CaYIr4 (F-43m) by PET-OMat-S (machine-learned potential) -> Hill-averaged shear modulus GH 69.67 GPa, E_VRH 184.9 GPa, stiffness matrix element C11 254.1 GPa, stiffness matrix element C12 140.6 GPa, stiffness matrix element C44 79.87 GPa, ν (Hill average) 0.327
YMn2SiP (I4mm) by TM -> near-Fermi-level density of states (DOS, window half-width ≈ 0.2 eV) 0.375 states/eV per atom, spin polarization near EF 1.16 %, maximum local spin moment 1.939 Bohr magnetons
Cd3Zn3S2Te4 (Cm) by r²SCAN -> formation enthalpy -0.60 eV/atom
Rb4HIBr2 (P2/m) by PBEsol+D3(BJ) -> calculated band gap 3.06 eV
Y2IrSi (Amm2) by MACE-MPA-0 (machine-learned potential) -> lowest zone-centre optic mode frequency (negative when imaginary) 96.58 cm-1
Au2Ag3 (R-3m) by optB88-vdW -> formation enthalpy -0.04 eV/atom
FeCo4Ge3 (P4/mmm) by PBEsol+DMFT -> maximum dynamically screened moment of a d shell in the paramagnetic state 2.551 Bohr magnetons, maximum instantaneous local moment of a d shell 2.760 Bohr magnetons
Al3BN2P2 (Pm) by PET-OMat-S (machine-learned potential) -> Hill-averaged shear modulus GH 74.62 GPa, E_VRH 187.8 GPa, ν (Hill average) 0.258, polycrystalline longitudinal sound velocity 9.000 km/s, aggregate shear-wave velocity VS 5.140 km/s, θD from elastic constants 716.8 K
Al5NAs3Sb (Cm) by SevenNet-l3i5 (machine-learned potential) -> volume 21.4 Å^3/atom
CaPtPb2O6 (Cmmm), +3% uniaxial strain along [100] by LDA -> strain energy 6.215 meV atom⁻¹, σ_uniaxial (tensile > 0) 4.739 GPa
Sr3Ca3SiS8 (R-3m) by r2SCAN+rVV10 -> mh* (harmonic average over directions) 0.631 m0
Na2LaBiTeS3 (Pm), -0.5% uniaxial strain along [001] by r²SCAN -> longest Bi–X distance (X = first-shell neighbor) 3.055 angstrom, mean transverse strain ε_trans 0.161 %
Ag2FeSnS4 (Fmm2) by PBEsol -> formation enthalpy -0.26 eV/atom; vs experiment: Ag2FeSnS4 (I-42m): formation enthalpy -345.3 kJ/mol (powder, 298 K, solid-state EMF at 450-514 K)
Sn7Sb (I-42m) by LDA -> lowest zone-centre optic mode frequency (negative when imaginary) 33.46 cm-1
PbBe2ZnSe4 (Pm) by r²SCAN -> lowest zone-centre optic mode frequency (negative when imaginary) 38.41 cm-1
Nb2CrMn (Fm-3m), -1% uniaxial strain along [001] by PBEsol -> volume 14.0 Å^3/atom
V2Ga (I4/mmm) by LDA -> near-Fermi-level density of states (DOS, window half-width ≈ 0.2 eV) 0.881 states/eV per atom, avg. Fermi velocity vF 2.723 10⁵ m/s
Li2O (P4_2/mnm), started as Pnnm by PBEsol -> lowest zone-centre optic mode frequency (negative when imaginary) 148.7 cm-1, Tr(κL)/3 at 300 K 19.09 W m⁻¹ K⁻¹, κL perpendicular to c at 300 K 15.48 W m⁻¹ K⁻¹, c-axis κ_lat at 300 K 26.32 W m⁻¹ K⁻¹, average κL at 300 K (isotopically pure) 19.69 W m⁻¹ K⁻¹
ordered In0.4Al0.6N (R-3m), +1% uniaxial strain along [11-20] by r²SCAN -> calculated lowest direct band-gap energy E_dir 2.901 eV
ordered Mg0.25Zn0.75Se (P-43m) by PBEsol -> mh* (harmonic average over directions) 0.275 m0, Hill-averaged shear modulus GH 23.85 GPa, E_VRH 63.25 GPa, stiffness matrix element C11 80.25 GPa, stiffness matrix element C12 50.68 GPa
Mg2Zn3Al (R-3m), -0.8% biaxial strain in the (0001) plane by PET-OMAD-S (machine-learned potential) (remark: without LO-TO splitting) -> ω_max(Γ) 351 cm-1
Zr4Ru (I4/m) by HSE06 -> formation enthalpy -0.31 eV/atom
Cs2NaIrCl6 (Fm-3m) by PBEsol -> εs 7.0
GaAl3PN3 (Pm) by LDA -> near-Fermi-level density of states (DOS, window half-width ≈ 0.2 eV) 0.064 states/eV per atom
C15 HfCr2 by HISS -> near-Fermi-level density of states (DOS, window half-width ≈ 0.2 eV) 0.351 states/eV per atom
AuAlSe2 (P4_2/m) by PBEsol -> stiffness matrix element C13 7.68 GPa, stiffness matrix element C33 57.58 GPa, stiffness matrix element C44 4.69 GPa, ν (Hill average) 0.293, polycrystalline longitudinal sound velocity 2.030 km/s, aggregate shear-wave velocity VS 1.098 km/s
ordered Mg0.2Zn0.8S (I-4) by r2SCAN+D4 -> mean electronic dielectric constant ε∞ 5.042, n_avg (long-wavelength limit, mean over directions) 2.245, birefringence Δn (ne − no) -0.001
TaSnSSe3 (P3m1) by r2SCAN-L -> near-Fermi-level density of states (DOS, window half-width ≈ 0.2 eV) 0.603 states/eV per atom
Ti3Mo2Rh (P4/mmm) by PET-OMat-S (machine-learned potential) -> stiffness matrix element C44 23.98 GPa, ν (Hill average) 0.407, polycrystalline longitudinal sound velocity 5.300 km/s, aggregate shear-wave velocity VS 2.100 km/s, θD from elastic constants 284.2 K
SrZnAsF (P4/nmm) by PBEsol (remark: without LO-TO splitting) -> ω_max(Γ) 292 cm-1
Zr2Al (P-62m) by HSE06 -> calculated band gap 0.00 eV; vs experiment: Zr2Al (phase not stated): band gap 0 eV (metallic, no gap)
In6Sb3Te2Se (C2/m) by r2SCAN+SOC -> formation enthalpy -0.28 eV/atom